Calculated properties

- Rb2GeClBr3 [Immm]: HSE06 computed smallest direct gap 1.821 eV
- MoAlN2 [P3m1], (11-20) surface, 6.0 Å film: r²SCAN computed smallest direct gap 0.434 eV
- In4P3Sb, (11-20) film, about 11 Å thick ({110} on the underlying cubic axes), with As for the outermost Sb: HSE06 computed smallest direct gap 1.414 eV
- Sn3TeSe8 [R-3m], sheet, 1 layer: sX-LDA computed smallest direct gap 1.335 eV
- Ba2SrS3 [Immm]: HSE06 computed smallest direct gap 3.358 eV
- Cs3K2AuAs2 [R-3m], (11-20)-oriented surface, 14.9 Å film: HISS computed smallest direct gap 0.830 eV
- AgC4N3 [Ima2], sheet, 1 layer: HSE06+D3(BJ) computed smallest direct gap 4.712 eV, hole mass (harmonic mean over directions) 1.218 m_e
- Ba2CN2Br2 [C2/m], (010)-oriented surface, 11.5 Å film: HSEsol computed smallest direct gap 4.066 eV
- HfTiS4 [P21]: HSE12 computed smallest direct gap 1.752 eV
- Be3N2, (10-10) film, about 7 Å thick: HSE06 computed smallest direct gap 3.956 eV
- SrLaAgSe3 [P21/m], (001)-oriented surface, 9.7 Å film: HISS+SOC computed smallest direct gap 2.379 eV
- Fr3Bi [Fm-3m], (110)-oriented surface, 6.6 Å film: r²SCAN (remark: doubtful: the gap is so narrow that the bands may be crossed or inverted) computed smallest direct gap 0.161 eV
- SbTeBr [P3m1], sheet, 1 layer: rVV10 computed smallest direct gap 1.774 eV
- ZrMoSe4 [Cm], sheet, 1 layer: r2SCAN+D3(BJ) computed smallest direct gap 0.474 eV
- BaCaSi [Pnma], (100) surface, 12.7 Å film: HSE06 (remark: doubtful: the gap is so narrow that the bands may be crossed or inverted) computed smallest direct gap 0.241 eV
- ZnAlNO [Pca21], (100)-oriented surface, 11.0 Å film: HSE06 computed smallest direct gap 3.086 eV
- Ga2SnTe [I-42d], (110)-oriented surface, 10.9 Å film: LDA computed smallest direct gap 0.460 eV
- SrZrSe3 [Pnma], (010) surface, 5.9 Å film: HISS computed smallest direct gap 2.664 eV
- MgCd2HgTe4 [P3m1], (11-20)-oriented surface, 11.5 Å film: N12-SX computed smallest direct gap 1.962 eV
- CdHg4Te5 [Imm2]: HSE06 computed smallest direct gap 0.171 eV; vs experiment: Hg0.8Cd0.2Te (alloy, F-43m): band gap 0.16 eV (298 K, optical absorption)
- AlTe [C2/m], sheet, 2 layers: HSE06@PBE computed smallest direct gap 2.481 eV
- Rb2Ni3S4 [Fmmm], (110)-oriented surface, 5.0 Å film: HISS computed smallest direct gap 1.177 eV
- Zn2SnSiN4 [Pmn21], (110)-oriented surface, 8.4 Å film: HSE06 computed smallest direct gap 1.920 eV
- Li2TlCl3 [Immm], (010)-oriented surface, 7.7 Å film: HISS computed smallest direct gap 4.806 eV
- Sr2CdTeO6 [C2/m], (010) surface, 5.7 Å film: HSE06 computed smallest direct gap 2.676 eV; vs experiment: bulk Sr2CdTeO6 (P21/c): band gap 3.8 eV (powder, diffuse reflectance)
- Cs2PbBr4 [C2/m]: r²SCAN computed smallest direct gap 3.416 eV
- orthorhombic ZnGeN2 [Pna21], (010) surface, 16.0 Å film: HSE06 computed smallest direct gap 2.950 eV; vs experiment: bulk ZnGeN2 (Pna21): band gap 3.2 eV
- Cd3Zn2S3Te2 [I-4m2]: N12 computed smallest direct gap 0.710 eV
- scheelite-type LiScF4, (001)-oriented surface, 7.5 Å film: HSE12s computed smallest direct gap 9.252 eV
- Sr3V2O8 [C2], (100)-oriented surface, 8.7 Å film: GGA-PBEsol computed smallest direct gap 3.095 eV; vs experiment: bulk Sr3V2O8 (rhombohedral, R-3m): optical gap 3.85 eV (fundamental absorption boundary, optical absorption)
- In2Ga4As3Sb3 [P31m], (10-10) surface, 12.7 Å film: HISS+SOC computed smallest direct gap 1.303 eV
- IrSiTe [P21/c], (010) surface, 6.3 Å film: GGA-PBEsol computed smallest direct gap 0.234 eV